DFT results

[DFT-PBEsol] ferroelectric LiNbO3 in R3c, at 1.5 GPa: frequency of the lowest Γ-point optical mode (negative values denote imaginary frequencies) = 151.3 cm⁻¹
[RPBE] rhombohedral Bi in R3̄m: cell volume per atom = 39 Å³/atom [measured: volume = 34.99 Å³/atom (4 K, diffraction)]
[r2SCAN+rVV10] bulk Janus 3R-MoSSe (remark: doubtful: it includes the strain energy of another functional's geometry): formation energy per atom = -0.9 eV per atom
[DFT (LDA)] VMoCo₂P₄ in P6̄m2, under uniaxial strain of +1.5% in the [0001] direction: electronic DOS in a window of about ±0.2 eV centered on the Fermi energy = 0.428 states/eV per atom, energy relative to the unstrained structure = 2.528 meV per atom, longitudinal stress in uniaxial tension (+) or compression (−) = 4.558 GPa
[DFT (LDA)] CoNiO2 in P2/m: cell volume per atom = 8 Å³/atom
[MS2] Mg3HgSe2Te2 in Pmmm (remark: doubtful): electronic DOS in a window of about ±0.2 eV centered on the Fermi energy = 0.139 states/eV per atom
[PET-OMat-S (machine-learned potential)] GaWMg₁₄ in Amm2: cell volume per atom = 21 Å³/atom
[PET-OMat-S (machine-learned potential)] AlIn₂YN₄ in Pmm2: formation energy per atom = -0.5 eV per atom
[DFT-r2SCAN] TiAl₂SrO₆ in R32, pressurized to 6 GPa (remark: doubtful): electron effective mass = 2.00 m₀
[DFT-PBEsol] Ni₃CoSi₄ in Pmc2₁, +0.8% biaxial strain parallel to (001): electronic DOS in a window of about ±0.4 eV centered on the Fermi energy = 0.301 states/eV per atom, energy relative to the unstrained structure = 1.346 meV per atom, average in-plane stress (tensile positive) = 2.015 GPa
[DFT-PBEsol] W₃TiC₂N₂ in P3m1: lattice parameter along the a axis = 2.882 Å, unit-cell parameter c = 11.22 Å, volumetric mass density = 13.40 g/cm^3, mean nearest-neighbour distance = 2.156 Å, shortest center-to-vertex distance in the W coordination polyhedron = 2.131 Å, d_max from W to its first coordination shell = 2.210 Å
[HSEsol] WSSe, sheet (remark: doubtful): ionization energy = 5.6 eV